formula; symmetry; case; experimental value; method; remark; result
CoCa2PO6; Fm-3m, #225; -; -; DFT-r2SCAN; doubtful: the run may have ended in a false, metastable or unconverged electronic or spin state; density of states within about 0.2 eV of the Fermi level 0.365 states/eV per atom
AlFe4Co8Si3; Pm-3m, #221; -; -; r2SCAN-L; -; volume 11.1 Å³/atom
AlV2O6; C2/m, #12; -; -; DFT-r2SCAN; -; volume 12.0 Å³/atom
SnCr; P213, #198; -; -; DFT-PBEsol; not the ground state; "density of states within about 0.2 eV of the Fermi level 1.041 states/eV per atom; spin polarisation near the Fermi level 7.22 %; largest spin moment on one atom 1.745 μB"
SnBa4Ge3O12; P1, #1; ε_biax = -2% in the (001) plane; -; DFT-r2SCAN; -; mean in-plane stress, positive in tension -2.218 GPa
IrTa; Cmcm, #63; -; -; DFT-HSE06; -; formation energy -0.77 eV/atom
Sn2HfS3Se3; R3, #146; -; -; r2SCAN+rVV10; -; volume 24.8 Å³/atom
GaAgMgBa; R3m, #160; uniaxially strained by +2.4% along [0001]; -; N12; doubtful; energy relative to the unstrained cell 1.946 meV/atom
GaCrMgO4; Imma, #74; -; -; DFT-PBEsol; not the ground state; volume 10.1 Å³/atom
Pd12W2V; I4/m, #87; -; -; DFT-r2SCAN; -; "lattice constant a 6.219 Å; lattice constant c 11.44 Å; density 12.73 g/cm³; mean distance to the nearest neighbour 2.712 Å"
AuUSb2; P4/nmm, #129; ε_biax = +1% in the (001) plane; -; SOGGA; -; "density of states within about 0.4 eV of the Fermi level 1.667 states/eV per atom; largest spin moment on one atom 2.175 μB"
niobium(IV) oxide; Pa-3, #205; -; NbO2 (I41/a): volume = 11.69 Å³/atom (diffraction); DFT-PBEsol; -; volume 10.6 Å³/atom
Ir6NbTi5; Immm, #71; -; -; DFT-r2SCAN; -; "lattice constant a 4.185 Å; lattice constant b 7.023 Å; lattice constant c 12.24 Å; density 13.72 g/cm³; mean distance to the nearest neighbour 2.625 Å"
LiNaB2C2; P-6m2, #187; uniaxially strained by +3% along [0001]; -; DFT-r2SCAN; -; mean electron effective mass 1.14 m_e
CuInCsSe2; Cmme, #67; -; -; DFT-PBEsol; -; formation energy -0.41 eV/atom
HgPb6STe6; R3m, #160; -; -; DFT-r2SCAN; -; "density 8.145 g/cm³; mean distance to the nearest neighbour 3.171 Å; lattice constant a 4.527 Å; lattice constant c 77.23 Å; mean distance from the Hg site to its 6 nearest neighbours 3.105 Å"
SnMgAg2STe3; Cc, #9; -; -; DFT-r2SCAN; -; bulk modulus 41 GPa
rubidium chloride; R3m, #160; -; -; DFT-r2SCAN; -; hole mass (harmonic mean over directions) 1.929 m_e
Ti17O47; P2/m, #10; -; -; DFT-PBEsol; -; volume 13.3 Å³/atom
ScRbSSe; R3m, #160; -; -; DFT-HSE06; -; "computed smallest direct gap 3.328 eV; shear modulus (Hill average) 29.29 GPa; Young's modulus (Hill average) 72.71 GPa; elastic constant C11 89.27 GPa; elastic constant C12 25.84 GPa; elastic constant C13 25.05 GPa"
potassium tetratitanate; C2/m, #12; pressure: 4 GPa; K2Ti4O9 (C2/m) at ambient pressure: band gap = 3.54 eV (optical absorption edge); DFT-HSE06; -; "computed smallest direct gap 5.023 eV; hole mass (harmonic mean over directions) 4.742 m_e"
C22H12S4; P-1, #2; -; -; r2SCAN+D3(BJ); -; formation energy 0.00 eV/atom
PtCo8; I4/mmm, #139; uniaxially strained by +1% along [110]; -; MEAM (force field); -; "energy relative to the unstrained cell 0.610 meV/atom; uniaxial stress, positive in tension 1.653 GPa"
Bi3Se4; R-3m, #166; -; -; TM; -; density of states within about 0.2 eV of the Fermi level 0.378 states/eV per atom